Tl6TeO12 (space group R-3) / r2SCAN / atomic volume: 13.6 Å³/atom [expt.: volume = 13.32 Å³/atom (diffraction)]
Al2BeN4Si (space group I-4, #82) / r2SCAN / atomic volume: 9.4 Å³/atom
BaKMn4P4 (space group Cmmm, #65) / r2SCAN / atomic volume: 21.0 Å³/atom
DyCuAl (space group P-62m) / r2SCAN / atomic volume: 18.8 Å³/atom
CaNi2P4 (space group Fddd) / r2SCAN / atomic volume: 16.1 Å³/atom
MgTe3Zn2 (space group Cc, #9) / r2SCAN+rVV10 / atomic volume: 29.8 Å³/atom
Ni2O(PO4) (space group Pnma) / r2SCAN / atomic volume: 10.2 Å³/atom
Fe5Ge2 (space group R-3m) / r2SCAN+rVV10 / atomic volume: 12.1 Å³/atom